Computed values

Compound  Space group  Case  Functional  Cell volume per atom [A^3/atom]  lab value
Ca2ZnO3  P-6m2  -  DFT-PBEsol  14.6  -
gray antimony (Sb)  -  -  DFT-PBEsol  29.8  volume = 30.20 Å³/atom (diffraction)
WS2  P63/mmc  -  GFN1-xTB (tight binding)  17.1  volume = 17.68 Å³/atom (diffraction)
In3PAs2  P3m1  -1% uniaxial strain along [0001]  GFN1-xTB (tight binding)  27.4  -
NiCuRu2  Pmmm, No. 47  +3% biaxial strain in the (001) plane  DFT-PBEsol  12.5  -
beta-silicon nitride  P6_3/m, No. 176  -  PET-MAD-S 1.6+D3(BJ) (machine-learned potential)  10.3  volume = 10.39 Å³/atom (150 K, diffraction)
silver tetrafluoroaurate (AgAuF4)  I4/mcm, No. 140  -  DFT-PBEsol  14.6  volume = 15.12 Å³/atom (diffraction)
ordered PdSi0.25Ge0.75  I4mm, No. 107  -0.8% uniaxial strain along [100]  MACE-MPA-0 (machine-learned potential)  15.4  -